Simulation summary

crystal	space group	functional	result	expt.
B2Mo5P	I4/mcm	GGA-PBEsol	elastic constant C33 384.5 GPa; elastic constant C44 148.9 GPa; Poisson's ratio (Voigt–Reuss–Hill average) 0.308; polycrystalline longitudinal sound velocity 7.225 km s⁻¹; aggregate shear-wave velocity VS 3.806 km s⁻¹; Debye temperature from elastic constants 550.8 K	Debye temperature 501 K (tetragonal Cr5B3 type, ceramic, calorimetric, heat capacity)
IrPdPtAgO6	R3	r²SCAN	elastic constant C33 186.2 GPa; elastic constant C44 31.52 GPa; IrPt2AgO6–IrPd2AgO6 mixing energy (R3 endmembers as reference) 15.11 meV/atom; Poisson's ratio (Voigt–Reuss–Hill average) 0.422; polycrystalline longitudinal sound velocity 4.724 km s⁻¹; aggregate shear-wave velocity VS 1.730 km s⁻¹	-